Simulation summary

Q: What does PBEsol+SOC give for alpha-cobalt [P6₃/mmc]?
A: The near-Fermi-level density of states (DOS, window half-width ≈ 0.2 eV) is 0.861 states/eV per atom, the max. atomic spin moment ms is 1.551 Bohr magnetons and the magnitude of the largest atomic orbital magnetic moment is 0.067 Bohr magnetons.
Experiment gives it an ordered moment of 1.71 μB (powder, for Co).

Q: What does SevenNet-0 (machine-learned potential) give for Mo₃CrAl₂C₂ [P3m1]?
A: The ΔEf is -0.3 eV/atom.

Task: estimate the SCAN result for MoWSb₃ [Cm] (at 1 GPa).
Answer: near-Fermi-level density of states (DOS, window half-width ≈ 0.2 eV) 0.392 states/eV per atom

Q: What does SOGGA give for Mn2CoZn [F-43m] (remark: not the ground state)?
A: The elastic constant C11 is 117.1 GPa, the elastic constant C12 is 116.9 GPa, the elastic constant C44 is 126.1 GPa and the max. atomic spin moment ms is 3.038 Bohr magnetons.

Q: What does MACE-MPA-0 (machine-learned potential) give for Co3Al2 [R-3m] (+1.6% uniaxial strain along [0001])?
A: The E_strained − E_unstrained is 2.518 meV atom⁻¹ and the stress along the uniaxial loading direction (positive for tension) is 3.880 GPa.

Task: estimate the PBEsol result for cadmium metastannate (CdSnO₃) [R32].
Answer: isotropic shear modulus μ (Hill approximation) 48.86 GPa, VRH Young's modulus 132.4 GPa, elastic constant C11 242.2 GPa, elastic constant C12 149.7 GPa and elastic constant C13 101.8 GPa

Task: estimate the HISS+SOC result for Sr3In2O4Te2 [R-3m] (on the lattice of Sr3Bi2O4Te2).
Answer: theoretical band gap Eg 0.0 eV

Q: What does HSE06+D3(BJ) give for ordered Hf₀.₇₅Zr₀.₂₅S₂ [R-3m]?
A: The theoretical Eg^dir is 1.734 eV.

Task: estimate the r2SCAN result for BaZn₂As₂ [P-3m1] ((0001) plane strained biaxially by -2%).
Answer: median of the optical transition energies 3.658 eV, E_strained − E_unstrained 7.527 meV atom⁻¹ and average in-plane stress (tensile positive) -2.624 GPa

Task: estimate the r2SCAN+rVV10 result for Hf₄Pt₃Co [Pm].
Answer: ΔEf -1.0 eV/atom

Task: estimate the LDA result for Zr3Se2Te4 [P-3m1] (-1.5% biaxial strain in the (0001) plane).
Answer: near-Fermi-level density of states (DOS, window half-width ≈ 0.2 eV) 0.305 states/eV per atom, E_strained − E_unstrained 3.845 meV atom⁻¹ and average in-plane stress (tensile positive) -1.652 GPa

Task: estimate the r2SCAN+D3(BJ) result for C₅H₄N₂Se₂ [P2₁/m].
Answer: Se-site bond distance averaged over the first neighbor shell 1.869 Å

Task: estimate the QSGW result for ordered Ge₀.₅Si₀.₅O₂ [Cmmm].
Answer: theoretical Eg^dir 7.235 eV

Task: estimate the PET-MAD-S 1.6 (machine-learned potential) result for PbSnS₃ [Cmcm].
Answer: bulk modulus B 36 GPa

Task: estimate the Stillinger-Weber (force field) result for ordered Hg₀.₄Zn₀.₆Te [I-4m2] ((001) plane strained biaxially by -1.5%).
Answer: E_strained − E_unstrained 2.699 meV atom⁻¹ and average in-plane stress (tensile positive) -0.923 GPa

Q: What does HSE12s give for trüstedtite (trinickel tetraselenide)?
A: The cell volume per atom is 17 Å^3/atom.
In experiments on Ni3Se4 (C2/m), the volume is 16.79 Å³/atom (diffraction).